We ran bond-order (force field) on zinc blende cadmium selenide (F-43m) and found that its V/N is 27.6 Å^3/atom. In the lab, CdSe (P63mc) shows a volume of 28.05 Å³/atom (diffraction).
When HfO₂ (hafnium oxide) (P4₂/nmc) is calculated with vdW-DF3-opt1, the V/N is 10.9 Å^3/atom. In the lab, HfO2 (P21/c) shows a volume of 11.53 Å³/atom (diffraction).
We ran WC on MgBa₂F₆ (I4/mmm) and found that its V/N is 14.7 Å^3/atom.
When Zn₆S₃Se₂Te (R3m) is calculated with DFT (PBEsol), the V/N is 21.6 Å^3/atom.
When HgPb₃S₂Se₂ (R3m) is calculated with DFT (PBEsol), the V/N is 25.5 Å^3/atom.
When Mg₄SSe₃ (Pm-3m) (-0.8% uniaxial strain along [110]) is calculated with PET-OMAD-S (machine-learned potential), the V/N is 19.4 Å^3/atom.
We ran TM on Ni₂GeSb (P-6m2) and found that its V/N is 15.1 Å^3/atom.
We ran DFT-LDA on 1T-SnSSe (+1% uniaxial strain along [11-20]) and found that its V/N is 23.1 Å^3/atom.
We ran GFN1-xTB (tight binding) on Al₄ScAs₅ (I-4) and found that its V/N is 20.8 Å^3/atom.
We ran OFR2 on Cd₂SiGeP₄ (I-4) and found that its V/N is 21.7 Å^3/atom.
We ran SevenNet-l3i5 (machine-learned potential) on SrCO₃ (strontium carbonate) (Ama2) and found that its V/N is 14.9 Å^3/atom. As measured, SrCO3 (Pnma) has a volume of 12.95 Å³/atom (diffraction).
We ran r2SCAN meta-GGA on LaYGaIn (F-43m) and found that its V/N is 26.8 Å^3/atom.
We ran r2SCAN meta-GGA on Ba₃WO₆ (tribarium tungstate) (C2/m) and found that its V/N is 16.9 Å^3/atom.
We ran optPBE-vdW on AlInCaCl₄F₂ (C2) and found that its V/N is 24.8 Å^3/atom.
We ran HSE06 hybrid DFT on Zn₅Ge (C2/m) and found that its V/N is 16.0 Å^3/atom.
We ran WC on Pd₂Nb (Immm) and found that its V/N is 15.3 Å^3/atom.